{"formula": "monoclinic Zr4SSe7", "sg": "C2", "xc": "TPSS", "CBM effective mass [m0]": 0.98}
{"formula": "HfSiC2", "sg": "P63mc", "case": "+1.6% biaxial strain in the (0001) plane", "xc": "HSE06@PBE", "computed Eg (direct) [eV]": 1.965}
{"formula": "CeN", "sg": "Fm-3m", "xc": "PBE+D3", "volume [Å³ per atom]": 15.8, "experimental value": "volume 15.73 Å³/atom (diffraction)"}
{"formula": "rhombohedral Ag6BiSbSe6", "sg": "R3", "case": "sheared by +4.5% between the [11-20] and [1-100] axes", "xc": "TPSS", "hole conductivity effective mass (directional harmonic mean) [m0]": 0.617}
{"formula": "orthorhombic Sb2GaPAs2", "sg": "Imm2", "case": "keeping the In2GaPAs2 lattice", "xc": "DFT-PBEsol", "average nearest-neighbor distance [Å]": 2.481, "mean Sb-site bond distance (CN = 4) [Å]": 2.657}
{"formula": "WMoN2", "sg": "Pmma", "xc": "DFT (LDA)", "remark": "doubtful: the cells may differ in a second way, such as a distortion that only some of them made, so their differences needn't come from the stated change", "N(E) within ~0.4 eV of EF [states/eV per atom]": 0.430, "ΔE relative to the Cm configuration [meV per atom]": 6.431}
{"formula": "PbGe2Si5", "sg": "R3m", "xc": "DFT-PBE", "mass density [g/cc]": 4.360, "average nearest-neighbor distance [Å]": 2.419, "lattice constant a [Å]": 4.033, "c-axis lattice parameter [Å]": 39.99, "mean Pb-site bond distance (CN = 4) [Å]": 2.619}
{"formula": "monoclinic Pt4SiGe3", "sg": "Pm", "xc": "DFT-PBE", "N(E) within ~0.2 eV of EF [states/eV per atom]": 0.248}